Simulation summary

Task: estimate the r2SCAN+SOC result for the (112̄0) facet of CaTaN₂ in R3̄m (9.4-Å-thick slab).
Answer: surface formation energy 1.93 J/m^2

Q: What does OFR2 give for Au₂CuSn₃ in Cmcm (remark: doubtful: it includes the strain energy of another functional's geometry)?
A: The enthalpy of formation is -0.10 eV/atom.

Q: What does DFT-r2SCAN give for a neutral Fe vacancy (next to 4 Co and 10 Fe) in Fe9Co2Pt in P4/mmm (24-atom cell) (remark: doubtful: the result may have an error that comes from the set-up or the analysis)?
A: The mean outward displacement of first-shell atoms from the defect site is -0.024 angstrom.

Task: estimate the SevenNet-0 (machine-learned potential) result for Ca2LaTaO6 in C2/m.
Answer: shear modulus (VRH average) 48.13 GPa, E_Hill 127.8 GPa, VRH Poisson's ratio 0.328, speed of sound (longitudinal, polycrystalline) 5.763 km/s, shear sound speed (polycrystalline) 2.918 km/s and θ_D from the mean sound velocity 398.7 K

Task: estimate the r2SCAN+rVV10 result for Mg-site Sb in MgIn₂GeN₄ in I4̄2m (site fraction 1/4) (remark: doubtful: it includes the strain energy of another functional's geometry).
Answer: substitution energy E_sub 5.26 eV

Task: estimate the DFT-PBEsol result for neutral antisite Sb on the As sublattice (next to 3 Al and 1 In) in ordered In₀.₂₅Al₀.₇₅As₀.₇₅Sb₀.₂₅ in Pm (32-site supercell).
Answer: calculated largest E_g near the Fermi energy 0.669 eV and calculated gap between the highest occupied and lowest unoccupied levels 0.669 eV

Q: What does DFT-r2SCAN give for CoNi₂Se₄ in C2/m?
A: The shortest interatomic distance d_min is 2.363 angstrom.

Q: What does DFT-r2SCAN give for Tl₅BiSe₄ in C2/m?
A: The calculated lowest direct band-gap energy E_dir is 0.828 eV.

Task: estimate the DFT-PBEsol result for S-site Sb (site 3 of 4) in ordered Cd₀.₈Hg₀.₂S₀.₈Te₀.₂ in Cm (site fraction 1/12).
Answer: calculated gap between the highest occupied and lowest unoccupied levels 0.000 eV

Q: What does MACE-MPA-0 (machine-learned potential) give for BaAu₂GaSi in P4/nmm?
A: The c44 is 37.48 GPa, the VRH Poisson's ratio is 0.315, the speed of sound (longitudinal, polycrystalline) is 3.408 km/s, the shear sound speed (polycrystalline) is 1.772 km/s and the θ_D from the mean sound velocity is 208.4 K.

Q: What does HSE12 give for Zn₂OSe in I4̄2d?
A: The calculated band gap is 2.14 eV.

Q: What does DFT (LDA) give for 1T-PdSe₂ (remark: doubtful: it includes the strain energy of another functional's geometry)?
A: The enthalpy of formation is -0.31 eV/atom.

Task: estimate the DFT (LDA) result for BeZnGe2As4 in I-4 (remark: doubtful: it includes the strain energy of another functional's geometry).
Answer: enthalpy of formation -0.13 eV/atom

Task: estimate the DFT-HSE06 result for MgCd₂S₂Se in Imm2.
Answer: calculated lowest direct band-gap energy E_dir 2.388 eV

Task: estimate the DFT-r2SCAN result for Hf₅Rh₄Zn in P4/mmm.
Answer: density of electronic states g(E) within roughly 0.4 eV on either side of the Fermi level 0.701 states/eV per atom

Q: What does r2SCAN-L give for the (001) facet of CaPd₄Ge₂ in P4₂/mnm (5.8-Å-thick slab) (remark: doubtful: it includes the strain energy of another functional's geometry)?
A: The surface formation energy is 1.20 J/m^2.

Q: What does r2SCAN+SOC give for Li substituting for Mg (14-fold site) in BaMg6Sn2 in P4/mmm (1 in 24)?
A: The substitution energy E_sub is -0.25 eV.

Q: What does PET-OMAD-S (machine-learned potential) give for In-site Ga (site 1 of 2) in In₂Al₄N₅As in P3m1 (site fraction 1/6)?
A: The substitution energy E_sub is -1.49 eV.

Task: estimate the DFT-PBEsol result for B8As3P5 in Cm.
Answer: volume 12.3 A^3/atom

Q: What does AM05 give for a slab model of the (010) surface of Ta₅Ru (thickness ≈ 14 Å, indexed as {110} in the underlying cubic cell)?
A: The density of electronic states g(E) within roughly 0.2 eV on either side of the Fermi level is 0.864 states/eV per atom.

Task: estimate the DFT-HSE06 result for the (010) facet of CoNi₂Te₂ in Ibam (20.7-Å-thick slab).
Answer: E_vac − E_F 4.59 eV

Q: What does DFT-r2SCAN give for LaPt₄Pd in P6/mmm?
A: The c33 is 334.3 GPa, the c44 is 71.46 GPa, the VRH Poisson's ratio is 0.322, the speed of sound (longitudinal, polycrystalline) is 4.308 km/s, the shear sound speed (polycrystalline) is 2.206 km/s and the θ_D from the mean sound velocity is 277.7 K.

In the lab, ZrS2 (P-3m1) shows an ionisation energy of 6.9 eV (single crystal, (001) face, photoemission threshold).
Task: estimate the r2SCAN+D3(BJ)-ATM result for an ultrathin sheet of ZrS₂ in R3̄m (4-layer slab).
Answer: ionization energy 6.74 eV

Task: estimate the DFT-PBEsol result for the (110) surface of CrMoAs2 in Pmc21 (8.7 Å film) (remark: doubtful).
Answer: density of electronic states g(E) within roughly 0.2 eV on either side of the Fermi level 0.720 states/eV per atom, spin polarization near the Fermi level -1.98 % and maximum atom-resolved spin moment 1.752 μB